Simulation summary

SnZnCdO₄ (Pmma, #51) was studied in LDA, where its volume equals 12.5 Å³ per atom. Within PBE, InCuSSe (Cc, #9) is found to have a volume of 23.6 Å³ per atom. When In (I4/mmm) is measured, the volume is 26.14 Å³/atom (diffraction). fcc indium was studied in rSCAN, where its volume equals 26.5 Å³ per atom. Experiment gives AlSb (F-43m) a volume of 28.86 Å³/atom (diffraction). AlSb (F-43m) was studied in LAK, where its volume equals 30.8 Å³ per atom. Within PBEsol, yttrium nickel borocarbide (I4/mmm, #139) is found to have a volume of 10.6 Å³ per atom. Au4PbGe (I-4m2) was studied in r2SCAN, where its volume equals 20.6 Å³ per atom. Within PBE+D3(BJ), Sn3S2Se4 (C2/m) is found to have a volume of 24.5 Å³ per atom. When GaS (P63/mmc) is measured, the volume is 21.57 Å³/atom (diffraction). gallium(II) sulfide (P6̄m2, #187) was studied in SevenNet-0+D3(BJ) (machine-learned potential), where its volume equals 21.4 Å³ per atom. Within PBEsol, MgAg2La (Fm-3m) is found to have a volume of 22.7 Å³ per atom. Within PBE+D3(BJ), ε-indium monoselenide is found to have a volume of 29.0 Å³ per atom. Ag₂Sc (I4/mmm, #139) was studied in optB88-vdW, where its volume equals 18.8 Å³ per atom. Within PBEsol, zirconium titanate (Pmc2₁, #26) is found to have a volume of 18.4 Å³ per atom. Within PBEsol, In₂AsBr₃ (P4/mmm, #123) is found to have a volume of 29.0 Å³ per atom. CdHg3Te4 (P-43m) was studied in PET-MAD-S 1.6 (machine-learned potential), where its volume equals 35.5 Å³ per atom. Within PBEsol, Ga₃AlAs₂P₂ (Cmm2, #35) is found to have a volume of 21.4 Å³ per atom. Within PET-OMat-S (machine-learned potential), VTaC2 (P-6) is found to have a volume of 11.0 Å³ per atom. Pb2Si2Ge3C (Fmm2) was studied in PBEsol, where its volume equals 22.4 Å³ per atom. Within GFN1-xTB (tight binding), Si₃Ge (P4̄m2, #115) is found to have a volume of 22.6 Å³ per atom. Measurements on Al (Fm-3m) find a volume of 16.41 Å³/atom (diffraction). Al (Fm-3m) was studied in EAM (force field), where its volume equals 16.6 Å³ per atom. Within PET-OMat-S (machine-learned potential), TiGeSi (F222, #22) is found to have a volume of 15.2 Å³ per atom. Experiment gives CsCdBr3 (P63mc) a volume of 34.87 Å³/atom (293 K, diffraction). Within PET-MAD-S 1.6+D3(BJ) (machine-learned potential), CsCdBr3 (P63/mmc) is found to have a volume of 33.8 Å³ per atom. Experiment gives Si (Fd-3m) a volume of 20.02 Å³/atom (298 K, diffraction). diamond cubic Si (Fd-3m) was studied in PBEsol, where its volume equals 20.4 Å³ per atom. GaScO₃ (C2/m, #12) was studied in r2SCAN, where its volume equals 11.9 Å³ per atom. Within LDA, W2MoSi6 (C222) is found to have a volume of 13.2 Å³ per atom. Within LDA, Na₂KN₉ (C2/m, #12) is found to have a volume of 14.4 Å³ per atom. Zr₃GeSi₂N₈ (Pm, #6) was studied in PET-OMat-S (machine-learned potential), where its volume equals 14.2 Å³ per atom. Experimentally, Ag (P63/mmc) has a volume of 17.81 Å³/atom (diffraction). Within EAM (force field), 2H-silver is found to have a volume of 17.1 Å³ per atom. In the lab, Ti (P63/mmc) shows a volume of 17.66 Å³/atom (diffraction). Within MEAM (force field), α-titanium is found to have a volume of 17.6 Å³ per atom. Experimentally, LaFeO3 (Pnma) has a volume of 12.11 Å³/atom (diffraction). Within r2SCAN, rhombohedral lanthanum ferrite (remark: doubtful) is found to have a volume of 12.2 Å³ per atom. Lu4IrCuZn2 (R-3m) was studied in r2SCAN, where its volume equals 19.6 Å³ per atom. Within PET-MAD-S 1.6 (machine-learned potential), InB₂N₃ (Cm, #8) is found to have a volume of 10.7 Å³ per atom. Ga₃AlN₂P₂ (P3m1, #156) was studied in PBEsol, where its volume equals 15.5 Å³ per atom.